SevenNet-0 (machine-learned potential) gives MnFeNi in P3m1 a C$_{44}$ of 83.09 GPa, a Poisson's ratio (Hill) of 0.335, a polycrystalline longitudinal sound velocity of 7.046 km/s, an isotropic aggregate V$_S$ of 3.514 km/s and an elastic-constant Debye temperature T$_D$ of 533.5 K.

DFT (PBE) predicts that Nb$_2$O$_5$ in Pbam (+1.5% biaxial strain parallel to (010), zero out-of-plane strain) has a theoretical min. direct gap of 2.477 eV. When unstrained Nb2O5 (orthorhombic T-phase, Pbam) is measured, the band gap is 3.42 eV (powder, UV-vis spectroscopy).